{"compound": "Au₅AgGa", "space_group": "P4/mmm", "method": "PET-OMAD-S (machine-learned potential)", "lowest optical phonon at the zone centre (negative if imaginary) [cm⁻¹]": 54.54}
{"compound": "CsNa2LaI6", "space_group": "R3", "method": "r²SCAN", "volume [Å³/atom]": 45.7}
{"compound": "Mg3Cd3S4Te2", "space_group": "P3m1", "method": "r²SCAN", "hole mass (harmonic mean over directions) [m_e]": 0.514}
{"compound": "Ti2VSi6", "space_group": "C222", "method": "LDA", "remark": "doubtful: it includes the strain energy of another functional's geometry", "formation energy [eV/atom]": -0.62}
{"compound": "HfPt2Ga", "space_group": "P63/mmc", "system": "+0.75% biaxial strain in the (11-20) plane", "method": "SCAN+rVV10", "density of states within about 0.2 eV of the Fermi level [states/eV per atom]": 0.355, "energy relative to the unstrained cell [meV/atom]": 2.068, "mean in-plane stress, positive in tension [GPa]": 2.574}
{"compound": "Ag₂GeTeO₆", "space_group": "R3", "system": "lattice fixed to that of Ag₂SiTeO₆", "method": "PBEsol", "lowest optical phonon at the zone centre (negative if imaginary) [cm⁻¹]": 79.75}
{"compound": "La₂YCuO₆", "space_group": "P2/m", "method": "MS-PBEl", "formation energy [eV/atom]": -2.72}
{"compound": "CsIO3", "space_group": "R3m", "system": "on the lattice of RbIO3", "method": "rMGGAC", "calculated band gap [eV]": 3.59, "experimental value": "unstrained CsIO3 (R3m): band gap = 4.2 eV (powder)"}